NbMoN<sub>2</sub> (niobium molybdenum nitride) (P3m1), using the HfMoN<sub>2</sub> cell parameters; AM05; electronic DOS in a window of about ±0.4 eV centered on the Fermi energy: 0.414 states/eV per atom
Al3BN4 (P-43m), +3.6% biaxial strain in the (001) plane; PET-OMat-S (machine-learned potential); elastic strain energy: 25.75 meV atom⁻¹; ⟨σ<sub>∥</sub>⟩ (tension positive): 11.32 GPa
CeCu3GaAl (P2/m), +1.2% biaxial strain in the (010) plane; LDA; lattice constant a: 5.050 Å; lattice parameter b: 4.060 Å; lattice parameter c: 5.129 Å; mass density: 7.625 g cm⁻³; average nearest-neighbour interatomic distance: 2.569 Å; smallest first-neighbour distance of aluminum: 2.518 Å
MgNbO<sub>3</sub> (magnesium niobium oxide) (Pm-3m); PBEsol; formation energy per atom: -2.26 eV/atom
CsCl-type AgCl; GFN1-xTB (tight binding); average volume per atom: 19.0 Å3/atom; vs lab value: AgCl (Fm-3m): volume 21.33 Å³/atom (diffraction)
r-BN; r²SCAN+rVV10; average volume per atom: 8.8 Å3/atom; vs lab value: BN (F-43m): volume 5.91 Å³/atom (diffraction)
AuO<sub>2</sub> (gold oxide) (Fmmm), biaxially strained by +3% in the (001) plane, cell otherwise fixed; r²SCAN+rVV10; electronic DOS in a window of about ±0.2 eV centered on the Fermi energy: 0.800 states/eV per atom; ⟨v<sub>F</sub>⟩: 2.447 10⁵ m/s; elastic strain energy: 17.48 meV atom⁻¹; ⟨σ<sub>∥</sub>⟩ (tension positive): 5.997 GPa
TaNbO5 (P21/m); PBEsol; orientationally averaged effective hole mass (harmonic average): 2.315 m_e
GaTe (gallium telluride), two-dimensional structure; PBE; mean 2D Young's modulus: 53.22 N/m
AgBr (silver bromide) (Fm-3m), using the AgCl cell parameters; PBE; average nearest-neighbour interatomic distance: 2.803 Å; average nearest-neighbor distance at the 6-coordinate Br site: 2.803 Å
Co-Ni-Cu compound CoNiCu<sub>2</sub> (Cmmm); EAM (force field); wavenumber of the lowest-lying optical phonon at the Brillouin zone centre (negative if imaginary): 120.2 cm^-1
Ti<sub>3</sub>CN<sub>2</sub> (Cmcm); LDA; electronic DOS in a window of about ±0.4 eV centered on the Fermi energy: 0.356 states/eV per atom
ordered GaP<sub>0.5</sub>As<sub>0.25</sub>Sb<sub>0.25</sub> (Cm); PBEsol; wavenumber of the lowest-lying optical phonon at the Brillouin zone centre (negative if imaginary): 50.04 cm^-1
Cd<sub>2</sub>Hg<sub>3</sub>ZnTe<sub>6</sub> (cadmium mercury zinc telluride) (P3m1), ordered P3m1 structure with 40% unlike-atom pairs; HSE06 (remark: doubtful: it includes the strain energy of another functional's geometry); total energy minus that of the P3m1 configuration in which 20% of pairs are unlike: 1.127 meV atom⁻¹
Ge2N2O (Cmc21), at 4 GPa; PBEsol; lattice constant a: 9.193 Å; lattice parameter b: 5.653 Å; lattice parameter c: 5.060 Å; mass density: 4.781 g cm⁻³; average nearest-neighbour interatomic distance: 1.785 Å; average nearest-neighbor distance at the 4-coordinate Ge site: 1.809 Å; vs lab value: Ge2N2O (Cmc21): a = 9.312, b = 5.755, c = 5.105 Å (diffraction, on the paper's own axes)
TlCuZrS<sub>3</sub> (thallium copper zirconium sulfide) (Cmcm); PBE; formation energy per atom: -1.02 eV/atom
CuAu-ordered GaSb<sub>0.5</sub>As<sub>0.5</sub> (P-4m2), ε<sub>biax</sub> = +1% in the (001) plane; RPBE+SOC; average volume per atom: 28.0 Å3/atom
MgAl<sub>2</sub>CSi (P3m1), at 3 gigapascals; PBE; average volume per atom: 14.9 Å3/atom
Hf2GeSn (R3m); PET-OMat-S (machine-learned potential); formation energy per atom: -0.23 eV/atom
HfZrSi2O8 (Amm2), at 6 GPa; GLLB-SC; average electron effective mass: 0.43 m_e
GeSb2Te4, sheet, +4% uniaxial strain along a shortest lattice vector, other dimensions held; PBE; elastic strain energy: 8.592 meV atom⁻¹; σ<sub>2D</sub> (uniaxial, tensile positive): 3.126 N/m
Sb<sub>3</sub>AgSn (Cm); PBEsol; formation energy per atom: 0.13 eV/atom
GaAlO<sub>3</sub> (gallium aluminum oxide) (Cm); PBE0@PBE; calculated bandgap energy: 5.52 eV; vs lab value: GaAlO3 (alloy, R-3c): band gap 6.45 eV (film, XPS energy-loss onset)
Au-Ag-In-Bi compound Au<sub>3</sub>Ag<sub>2</sub>In<sub>2</sub>Bi<sub>3</sub> (C2/m), shear strain of +4.5% between the [100] and [010] directions; PBEsol (remark: doubtful: the k-mesh, or the interpolation on it, may be too coarse); electronic DOS in a window of about ±0.2 eV centered on the Fermi energy: 0.417 states/eV per atom
Co<sub>3</sub>NiSiGe (Pm); PBE; formation energy per atom: -0.31 eV/atom
ordered Sn<sub>0.5</sub>Si<sub>0.5</sub>S<sub>2</sub> (I-4); HSE06; calculated minimum direct band gap: 3.272 eV
ordered WS<sub>0.5</sub>Se<sub>1.5</sub> (P3m1), uniaxial [1-100] strain of -0.5%; PBE+D3(BJ); mean lateral strain ε<sub>lat</sub>: 0.093 %
AuFeO<sub>2</sub> (gold iron oxide) (C2/m); MACE-MPA-0 (machine-learned potential) (remark: doubtful); average volume per atom: 13.0 Å3/atom
rhombohedral Sb; r²SCAN; electronic DOS in a window of about ±0.2 eV centered on the Fermi energy: 0.053 states/eV per atom
L10 FeNi (P4/mmm); MEAM (force field); B<sub>0</sub>: 180 GPa
defect chalcopyrite CdGa<sub>2</sub>Se<sub>4</sub> (I-4), biaxially strained by -3% in the (001) plane, cell otherwise fixed; rSCAN; calculated bandgap energy: 2.02 eV; vs lab value: unstrained CdGa2Se4 (I-4): band gap 2.43 eV
BaMnS<sub>3</sub> (barium manganese sulfide) (P6<sub>3</sub>/mmc), spin-paired calculation; PBE; electronic DOS in a window of about ±0.2 eV centered on the Fermi energy: 1.029 states/eV per atom